## orthorhombic SbAsS2I2 (#26), periodic 2/2 multilayer
PET-OMat-S+D3(BJ) (machine-learned potential) results
formation energy: -0.45 eV/atom

## NbWTa2S3Te3Se2 (P3m1), 2 + 2 superlattice
rVV10 results
formation energy: -0.60 eV/atom

## monoclinic ordered TaAs0.25P0.75 (#8)
PBEsol results
remark: doubtful: it includes the strain energy of another functional's geometry
formation energy: -0.91 eV/atom

## tetragonal Ag4TiSe4 (#121)
PBE results
remark: doubtful: it includes the strain energy of another functional's geometry
formation energy: -0.40 eV/atom

## rhombohedral ordered In0.5Al0.5Sb (#160)
r2SCAN+D4 results
remark: doubtful: it includes the strain energy of another functional's geometry
formation energy: -0.20 eV/atom

## monoclinic ordered TaAs0.5P0.5 (#8)
SevenNet-0 (machine-learned potential) results
formation energy: -0.69 eV/atom

## Li2SeO3 (Cc)
SevenNet-0 (machine-learned potential) results
formation energy: -1.56 eV/atom
measured: Li2SeO3 (phase not stated): formation enthalpy = -1031.8 kJ/mol (298 K, solution calorimetry)

## KTlPb2I6 (C2/m), 2 + 2 superlattice
PBEsol results
formation energy: -0.97 eV/atom

## trigonal Ni7Sn2Si2 (#156), periodic 4/4 multilayer
optB88-vdW results
remark: doubtful: it includes the strain energy of another functional's geometry
formation energy: -0.23 eV/atom

## hexagonal TaMoSe2S2 (#187), periodic 2/2 multilayer
SCAN results
remark: doubtful: it includes the strain energy of another functional's geometry
formation energy: -0.86 eV/atom

## AlZnFe2Co4 (P4/mmm), 2 + 2 superlattice
SevenNet-0 (machine-learned potential) results
formation energy: -0.18 eV/atom

## orthorhombic Ag5CuIn2 (#25)
PBE results
formation energy: -0.01 eV/atom

## cubic TiWCo4 (#216)
MACE-MPA-0 (machine-learned potential) results
formation energy: -0.12 eV/atom

## orthorhombic PdPtGe2 (#26)
WC results
remark: doubtful: it includes the strain energy of another functional's geometry
formation energy: -0.51 eV/atom

## M'-type yttrium tantalate
PBEsol results
formation energy: -3.37 eV/atom
measured: formation enthalpy = -2067 kJ/mol (M' monoclinic, powder, 298 K, oxide melt solution calorimetry with literature oxide enthalpies)

## monoclinic Zn4Se2TeS (#6), periodic 2/2 multilayer
PBEsol results
formation energy: -0.60 eV/atom

## TaRuRhCo (Pmmm)
rSCAN results
remark: doubtful: it includes the strain energy of another functional's geometry
formation energy: -0.28 eV/atom

## cubic BaTaO3 (#221)
MACE-MPA-0 (machine-learned potential) results
formation energy: -3.00 eV/atom

## trigonal AgCu2Au (#156)
PBEsol results
formation energy: 0.07 eV/atom

## tetragonal Cd2MgZnTe4 (#82), periodic 1/1 multilayer
PET-OMat-S (machine-learned potential) results
formation energy: -0.57 eV/atom

## orthorhombic In2Al2As2BiSb (#25), periodic 1/1 multilayer
BLYP+D3(BJ) results
formation energy: -0.19 eV/atom

## tetragonal Mn2Co2SbAs (#115), periodic 2/2 multilayer
r2SCAN results
remark: doubtful: it includes the strain energy of another functional's geometry
formation energy: -0.22 eV/atom

## orthorhombic LiLaCdSb2 (#47)
PBEsol results
formation energy: -0.61 eV/atom

## tetragonal HfBiZn (#123), periodic 1/1 multilayer
PBEsol results
formation energy: 0.01 eV/atom